| compound | symmetry | system | functional | result | expt. |
|---|---|---|---|---|---|
| SbSeCl | No. 160 | - | rev-vdW-DF2 | calculated direct gap E$_g$,dir 0.897 eV | - |
| YPdSi$_2$ | No. 166 | fixed YPdGe$_2$ cell | DFT-HSE06 | calculated band-gap energy 0.00 eV | - |
| Li$_2$CaSiS$_4$ | No. 121 | - | DFT-PBEsol | bulk modulus B 47 GPa | - |
| Hf2Pt2TlSb | I-42d | on the lattice of Hf2Pt2AlSb | DFT-r2SCAN | calculated band-gap energy 0.97 eV | - |
| ZnSiSb$_2$ | No. 122 | - | DFT-r2SCAN | density 5.094 g/cm^3; average nearest-neighbor distance 2.605 Å; lattice parameter a 6.064 Å; c-axis length 11.95 Å; average distance d$_{avg}$ from Si to the 4 nearest atoms 2.597 Å | - |
| B$_2$In$_2$PAs$_3$ | No. 8 | - | DFT-r2SCAN | calculated band-gap energy 0.00 eV | - |
| RbZnP | No. 194 | - | PET-OMat-S (machine-learned potential) | formation energy -0.43 eV/atom | - |
| Ti3GaC2 | P63/mmc | - | DFT-PBEsol | formation energy -0.90 eV/atom | - |
| Mo$_2$TiWS$_8$ | P$\bar{6}$m2, no. 187 | - | HSE06+D3(BJ) | DOS near E$_F$ (about ±0.4 eV) 0.089 states/eV per atom | - |
| ordered RbBr$_{0.2}$I$_{0.8}$ | No. 139 | - | DFT (LDA) | calculated direct gap E$_g$,dir 3.441 eV | - |
| ordered Sc$_{0.5}$Al$_{0.25}$Ga$_{0.25}$N | No. 12 | +2.4% equibiaxial strain in (001) | DFT-PBEsol | atomic volume 10.3 Å³/atom | - |
| A15 Ta3Au | Pm-3n | +1% uniaxial strain along [001] | HSE12s | atomic volume 17.8 Å³/atom | unstrained Ta3Au (Pm-3n): volume = 17.78 Å³/atom (diffraction) |